{"compound": "monoclinic CaYSc2Se4", "space_group": "P2/m", "method": "vdW-DF3-opt1", "average DOS within approximately ±0.4 eV of the Fermi level [states/eV per atom]": 0.525}
{"compound": "rhombohedral K2SrBe2F8", "space_group": "R-3m", "system": "Ga_Be defect, 1 in 8", "method": "hybrid DFT (HSE06)", "remark": "doubtful: two programs disagree under PBEsol", "largest local magnetic moment (spin contribution) [μB]": 0.167}
{"compound": "LaIrPd", "space_group": "Imma", "method": "PET-OMAD-S (machine-learned potential)", "G_Hill [GPa]": 43.93, "Young's modulus (Voigt–Reuss–Hill average) [GPa]": 119.4, "Poisson's ratio νH in the Hill approximation": 0.359, "polycrystalline longitudinal elastic wave velocity vl [km/s]": 3.959, "polycrystalline transverse sound velocity [km/s]": 1.856, "θD from elastic constants [K]": 233.2}
{"compound": "tetragonal Zr2TiPd5", "space_group": "I4/mmm", "method": "DFT (r2SCAN)", "average DOS within approximately ±0.4 eV of the Fermi level [states/eV per atom]": 0.611}
{"compound": "TiV5", "space_group": "C2/m", "system": "Zr substituting for Ti, 1 in 4", "method": "DFT-PBEsol", "average DOS within approximately ±0.4 eV of the Fermi level [states/eV per atom]": 1.580}
{"compound": "monoclinic BaCaSr2Zn2Bi4", "space_group": "Cm", "method": "DFT-PBEsol", "formation energy referenced to the Cmc21 phases of BaSrZnBi2 and CaSrZnBi2 [meV/atom]": 2.954}
{"compound": "orthorhombic Y4FeGe8", "space_group": "Pmm2", "system": "Ga_Ge defect (site 1 of 8), 1 in 16", "method": "DFT (r2SCAN)", "remark": "doubtful", "net spin magnetisation per cell [μB]": 4.574}
{"compound": "monoclinic Ti6O", "space_group": "C2/m", "method": "vdW-DF2", "average DOS within approximately ±0.4 eV of the Fermi level [states/eV per atom]": 0.973}
{"compound": "rhombohedral ordered Cd0.5Zn0.5Se", "space_group": "R3m", "method": "hybrid DFT (HSE06)", "computed energy band gap [eV]": 1.69, "lab value": "Cd0.5Zn0.5Se (alloy, F-43m): band gap = 2.1 eV (experimental value quoted from Adachi's 2009 compilation)"}
{"compound": "BaMgF4", "system": "film with its surfaces parallel to the (010) planes, about 7 Å thick, with Cl for the outermost F", "method": "DFT (r2SCAN)", "E_vac − E_VBM [eV]": 6.40}
{"compound": "Ca4MgSe5", "space_group": "R-3m", "system": "neutral Se interstitial, 40-atom cell, from the pure elements", "method": "PET-OMAD-S (machine-learned potential)", "E_form [eV]": 1.85}
{"compound": "AlB2-type TiB2", "system": "La_Ti defect, 1 in 8", "method": "AM05", "average DOS within approximately ±0.4 eV of the Fermi level [states/eV per atom]": 0.174}